LiO [C2/m], Mg substituting for Li, 6.25% Mg
functional: HSE06
calculated largest energy gap near the Fermi level: 3.063 eV
calculated E_LUMO − E_HOMO: 3.063 eV
total magnetization of the cell: 1 μ_B
maximum site-projected spin moment: 0.490 μ_B
expt.: undoped LiO (P63/mmc): optical gap 3.0 eV (powder, 295 K, UV/Vis diffuse reflectance)

Ge2PV6 [P31m], neutral vanadium-on-germanium antisite defect, 27-atom cell, from the pure elements
functional: r2SCAN
energy of formation: 1.1 eV

Ag2Ba2Ca3 [C2/m]
functional: r2SCAN
formation energy per atom: -0.2 eV atom⁻¹

Pd4Sb4Sr3 [Pmmm], neutral antimony-on-palladium antisite defect (site 2 of 3), 33-atom cell
functional: HISS
density of states within about 0.4 eV of the Fermi energy: 0.294 states/eV per atom

Cl2Cs2F2Pb [I4/mmm]
functional: MS-B86bl
remark: doubtful: it includes the strain energy of another functional's geometry
formation energy per atom: -2.0 eV atom⁻¹

Ga2In2S3Se [R3m], neutral vacant indium site (site 2 of 2), 32-atom cell
functional: HSE06+D3(BJ)
remark: doubtful: the moment doesn't fit the electron count, so bands are partly filled on this k-mesh
calculated largest energy gap near the Fermi level: 1.567 eV
calculated E_LUMO − E_HOMO: 0.000 eV
total magnetization of the cell: 0.750 μ_B
maximum site-projected spin moment: 0.254 μ_B

Au3Mg2Ti [P4/mmm]
functional: r2SCAN
average volume per atom: 17 A^3/atom

IrCo2Ni [P-6m2], (11-20) surface, 6.5 Å film
functional: HSE06
remark: doubtful: it includes the strain energy of another functional's geometry
specific surface energy: 1.9 J/m²

InPd4Y5 [P4/mmm], (101) facet, 13.7 Å film
functional: r2SCAN
density of states within about 0.2 eV of the Fermi energy: 0.539 states/eV per atom

AgBa2CuO4 [P4/mmm]
functional: PBEsol
density of states within about 0.4 eV of the Fermi energy: 0.309 states/eV per atom
polycrystalline shear modulus in the Voigt-Reuss-Hill approximation: 53.78 GPa
Young's modulus E in the Hill approximation: 137.6 GPa
stiffness matrix element C11: 221.5 GPa
stiffness matrix element C12: 88.15 GPa
stiffness matrix element C13: 51.32 GPa

Cu5Ru [C2/m], (100) facet, 7.7 Å film
functional: optB88-vdW
work function φ: 4.9 eV

Cr2GaKO8 [C2/m], neutral vacant oxygen site (site 1 of 3), 36-atom cell
functional: HISS
calculated E_LUMO − E_HOMO: 2.838 eV
total magnetization of the cell: 2 μ_B

Ba2Pt3ZnSi4 [P-4m2], neutral B interstitial, 30-atom cell, from the pure elements
functional: PBEsol
energy of formation: 1.2 eV

Ti7Al6 [R-3m]
functional: r2SCAN
density of states within about 0.4 eV of the Fermi energy: 0.762 states/eV per atom

TiSn3S2Se6 [P3m1], neutral Se-on-S antisite (site 2 of 2), 36-atom cell, from the pure elements
functional: LDA
remark: doubtful: it includes the strain energy of another functional's geometry
energy of formation: 0.2 eV

Ca3Ni2Sn4 [C2/m], (010) facet, 9.1 Å film
functional: r2SCAN
work function φ: 3.9 eV

Co2Ni6Pt [C2/m]
functional: BEEF-vdW
net magnetic moment μ: 0.8 Bohr magnetons per atom

Co3PtNi2 [I41/amd], (001) surface, 5.3 Å film
functional: SOGGA
remark: doubtful: it includes the strain energy of another functional's geometry
specific surface energy: 3.0 J/m²

NiSiTa [P-62m], neutral vacant tantalum site, 27-atom cell, from the pure elements
functional: r2SCAN
energy of formation: 1.4 eV

CrPt [P4/mmm], neutral vacant chromium site, 32-atom cell
functional: PBEsol
remark: not the ground state; doubtful
density of states within about 0.4 eV of the Fermi energy: 0.799 states/eV per atom
spin polarization near E_F: 4.77 %
total magnetization of the cell: 3.385 μ_B
maximum site-projected spin moment: 2.395 μ_B

Mg4Rh5Zn [P4/mmm], neutral vacant zinc site, 40-atom cell
functional: rMS-RPBEl
density of states within about 0.4 eV of the Fermi energy: 0.815 states/eV per atom

Ag4O4STe [P2_13], titanium substitutional on silver (6-fold site), 1 in 16
functional: CAM-B3LYP
remark: doubtful
calculated largest energy gap near the Fermi level: 3.534 eV
calculated E_LUMO − E_HOMO: 3.534 eV

beta-B2CaH8 [P4_2/m], germanium substitutional on boron, 1 in 8
functional: BLYP
total magnetization of the cell: 1 μ_B
maximum site-projected spin moment: 0.246 μ_B

ClF7H4Na4 [Cm]
functional: HSE06
calculated bandgap energy: 7.4 eV

MgSe2TeZn2 [Imm2], (100) facet, 4.1 Å film
functional: r2SCAN
ionization potential (IP): 6.1 eV

Co2Fe4Ni9Pt [Pmmm]
functional: r2SCAN+rVV10
formation energy per atom: -0.1 eV atom⁻¹

Pb3Th5 [P6_3/mcm], yttrium substitutional on thorium (8-fold site), 1 in 20
functional: PBEsol
substitution energy: -0.4 eV

GeTaTi2 [P4/mmm], (110) facet, 11.7 Å film
functional: PET-MAD-S 1.6 (machine-learned potential)
specific surface energy: 2.0 J/m²

MgZn3SeTe3 [Cm], neutral Zn vacancy (next to 4 Te), 32-atom cell, from the pure elements
functional: PET-OMat-S+D3(BJ) (machine-learned potential)
energy of formation: 2.0 eV

GeTaY [I4/mmm], hafnium substitutional on tantalum, 1 in 10
functional: PBEsol
density of states within about 0.4 eV of the Fermi energy: 0.882 states/eV per atom

Au6BaSi8 [R-3], neutral vacant gold site, 30-atom cell, from the pure elements
functional: PBEsol
energy of formation: 1.2 eV

CuNi2Ru [P-6m2], (11-20) facet, 7.7 Å film
functional: LDA
density of states within about 0.2 eV of the Fermi energy: 1.489 states/eV per atom